lead zirconium selenide PbZrSe$_{3}$ in Cm by DFT (r2SCAN) => calculated E$_{gap}$ 0.00 eV
BaSrS3 in I41md by hybrid DFT (HSE06) => calculated E$_{gap}$ 2.53 eV
KNaH2 in P4/mmm, (110) surface, 12.8 Å film by hybrid DFT (HSE06) => calculated E$_{gap}$ 3.70 eV
Si2CN4 in Aea2 by optB88-vdW => calculated E$_{gap}$ 4.31 eV
S$_{3}$Sb$_{2}$ in C2/m, sheet, 1 monolayer by HSE06@PBE => calculated E$_{gap}$ 1.98 eV [expt.: bulk S3Sb2 (orthorhombic stibnite, Pnma): band gap = 1.7 eV (single crystal, optical absorption)]
ordered In$_{0.5}$Ga$_{0.5}$Se in R3m by HSE06@PBE (remark: doubtful: the step to a band edge, which was taken from another method's bands, may not hold here) => calculated E$_{gap}$ 0.75 eV
SSeSn in P6$_{3}$mc, sheet, 1 monolayer by r2SCAN+D3(BJ) => calculated E$_{gap}$ 1.22 eV [expt.: SSeSn (alloy, P-3m1): band gap = 1.59 eV (nanostructure, diffuse reflectance)]
InS in P63/mmc, sheet, 1 layer by HSE06@PBE => calculated E$_{gap}$ 2.67 eV [expt.: bulk InS (Pnnm): band gap = 1.9 eV (single crystal, 300 K, optical measurements)]
ordered Si$_{0.125}$Ge$_{0.875}$ in P-43m by SCAN => calculated E$_{gap}$ 0.37 eV
K2PtCl6-type Cl$_{6}$Rb$_{2}$Te(111), 18.3 Å thick layer by HSE06@PBE => calculated E$_{gap}$ 3.39 eV [expt.: bulk Cl6Rb2Te (Fm-3m): optical gap = 2.38 eV (300 K, diffuse reflectance)]
Al4PAs2Sb in P3m1, (11-20) surface, 8.2 Å film by PBE0@PBE => calculated E$_{gap}$ 2.63 eV
Ni-Cu compound NiCu$_{4}$ in R-3m, (10-11)-oriented surface, 6.5 Å thick layer by DFT-PBEsol => calculated E$_{gap}$ 0.00 eV [expt.: bulk Cu0.8Ni0.2 (alloy): band gap = 0 eV (metallic, no gap)]